Computed values

When MoPtCu [P-6m2, #187] is calculated with BLYP, the average volume per atom is 15 Å³/atom.
When Hf2Ge [I4/mcm, #140] ((001) biaxial strain, ε = -2%) is calculated with PET-OMat-S (machine-learned potential), the average volume per atom is 19 Å³/atom.
When Ba2TaSnO6 [P4/mmm] (+1.5% uniaxial strain along [110]) is calculated with TM, the average volume per atom is 15 Å³/atom.
When BaSbAs [Amm2, #38] (under 1.5 GPa) is calculated with vdW-DF, the average volume per atom is 34 Å³/atom.
We ran PET-OMAD-S (machine-learned potential) on Al2BAs3 [P3m1, #156] (uniaxially strained by -0.5% along [0001]) and found that its average volume per atom is 20 Å³/atom.
We ran DFT-HSE06 on Cs2SrCaI2Br4 [I4/mmm, #139] and found that its average volume per atom is 44 Å³/atom.
When ZnBr3 [C2] is calculated with HSE12, the average volume per atom is 37 Å³/atom.
We ran MACE-MPA-0 (machine-learned potential) on Cr3PdN [Pm-3m, #221] and found that its average volume per atom is 11 Å³/atom.
When D03 Mg3La is calculated with DFT (LDA), the average volume per atom is 25 Å³/atom. In the lab, it shows a volume of 26.29 Å³/atom (diffraction).
When Ag5Al [P4/mmm, #123] (under 1.5 GPa) is calculated with DFT-r2SCAN, the average volume per atom is 17 Å³/atom.
We ran PET-OMat-S (machine-learned potential) on VNiIrPt [Pmmm] and found that its average volume per atom is 14 Å³/atom.
When Rb2NbSeI2Br3 [Fmm2] is calculated with DFT-PBEsol, the average volume per atom is 34 Å³/atom.
We ran OFR2 on ZrCuGe2 [P4/nmm] and found that its average volume per atom is 16 Å³/atom.
When Sc2In3Ga3N8 [P3m1] is calculated with DFT-HSE06, the average volume per atom is 14 Å³/atom.
We ran DFT-r2SCAN on Sn3Ge8Pb [P3m1] (-2.25% biaxial strain in the (11-20) plane) and found that its average volume per atom is 26 Å³/atom.
When Sc4Fe3Ru [Im-3m, #229] is calculated with DFT-r2SCAN (remark: doubtful), the average volume per atom is 17 Å³/atom.
When CdSiAsP [I2_12_12_1, #24] is calculated with optB86b-vdW, the average volume per atom is 23 Å³/atom.
When RbC2N2Br [C2/m, #12] ((001) biaxial strain, ε = -2.25%) is calculated with DFT-PBEsol, the average volume per atom is 28 Å³/atom.
We ran DFT-PBEsol on Pt2Fe5Pd [I4/mmm, #139] and found that its average volume per atom is 13 Å³/atom.
We ran mBEEF on AlNbO4 (aluminum niobate) [Cmmm, #65] and found that its average volume per atom is 10 Å³/atom.
We ran PET-MAD-S 1.6 (machine-learned potential) on GaAl3As2P2 [P3m1, #156] and found that its average volume per atom is 22 Å³/atom.
We ran DFT-r2SCAN on chalcopyrite zinc tin nitride (uniaxially strained by +2% along [001]) and found that its average volume per atom is 14 Å³/atom.
When Ga4PSb3 [Cm, #8] ((001) biaxial strain, ε = -2.4%) is calculated with CHGNet 0.3.0 (machine-learned potential), the average volume per atom is 27 Å³/atom.
When Ag4Al3 [Immm, #71] ((001) biaxial strain, ε = +2%) is calculated with DFT-PBEsol, the average volume per atom is 16 Å³/atom.